When a sheet of BiVSe4 [P2/m] (1 layer) is calculated with PBE+D3(BJ) (remark: doubtful: the cell's symmetry or starting geometry may have kept it from a lower structure), the formation energy from the elements is -0.24 eV per atom.

We ran SevenNet-0 (machine-learned potential) on the neutral N vacancy (site 3 of 3) in rhombohedral In$_{2}$Al$_{3}$N$_{5}$ [R$\bar{3}$m] (40-atom cell, from the pure elements) and found that its E$_{form}$ is 4.55 eV.

When monoclinic Y$_{4}$Hf$_{2}$TiSnO$_{14}$ [C2/m] is calculated with LDA, the calculated E$_{gap}$ is 2.94 eV.

When hexagonal Ta$_{9}$Co$_{2}$S$_{6}$ [P$\bar{6}$2m] is calculated with PBEsol (remark: doubtful: it includes the strain energy of another functional's geometry), the formation energy from the elements is -0.82 eV per atom.

We ran WC on the (11$\bar{2}$0) surface of rhombohedral LaOF (8.0 Å film) and found that its valence band maximum below the vacuum level is 4.65 eV.

We ran rev-vdW-DF2 on orthorhombic SiMoN$_{2}$H$_{4}$ [Amm2] and found that its a is 6.042 Å, its unit-cell edge length b is 9.110 Å, its lattice constant c is 3.176 Å, its volumetric mass density is 2.965 g/cc, its average nearest-neighbour interatomic distance is 1.641 Å and its mean interlayer d-spacing is 4.555 Å.

When 2H-WS$_{2}$ is calculated with PBE0@PBE, the calculated min. direct gap is 2.954 eV. In experiments on it, the smallest direct gap is 1.97 eV (roughly, as the A exciton's energy, at an unstated temperature, by spectroscopic ellipsometry, on exfoliated multilayer flakes).

We ran PET-OMat-S (machine-learned potential) on Cs2SnI6 [Fm-3m] and found that its bulk elastic modulus is 6 GPa.

When As incorporated on the S sublattice (site 1 of 4) in trigonal Cd$_{3}$Zn$_{3}$S$_{4}$Se$_{2}$ [P3m1] (1 in 12) is calculated with PBE+D3(BJ) (remark: doubtful: it includes the strain energy of another functional's geometry), the substitution energy E$_{sub}$ is 2.58 eV.

We ran PET-OMat-S (machine-learned potential) on a neutral Se-on-Pt antisite in trigonal PtSeTe [P3m1] (27-atom cell, from the pure elements) and found that its E$_{form}$ is 1.79 eV.

We ran PBE on orthorhombic Zr$_{2}$SiGe [Pmn2$_{1}$] and found that its N(E) within ~0.2 eV of E$_{F}$ is 0.243 states/eV per atom.

We ran PBE on As incorporated on the S sublattice (site 2 of 3) in wurtz-stannite Li$_{2}$CdSnS$_{4}$ (1 in 16) and found that its substitution energy E$_{sub}$ is 2.17 eV.

When the (001) surface of InGaAlN3 [P21] (14.6 Å film) is calculated with SCAN (remark: doubtful: it includes the strain energy of another functional's geometry), the γ$_{surf}$ is 2.19 J/m2.

When monoclinic Hf$_{4}$ZrTiN$_{6}$ [C2/m] is calculated with PBEsol, the N(E) within ~0.4 eV of E$_{F}$ is 0.335 states/eV per atom and the E$_{mix}$ (ref. Hf$_{2}$ZrN$_{3}$ and Hf$_{2}$TiN$_{3}$, both Immm) is 4.033 meV per atom.

When a sheet of HfSeS [P3m1] (3 layers) is calculated with PBE+D3(BJ), the cleavage energy is 0.40 J/m2.

When Se substituting for F in SrHF [I-4m2] (under +0.75% of biaxial strain in the (001) plane, 1 in 8) is calculated with PBEsol, the net magnetic moment of the simulation cell (spin only) is 1 Bohr magnetons and the max. atomic spin moment m$_{s}$ is 0.319 Bohr magnetons.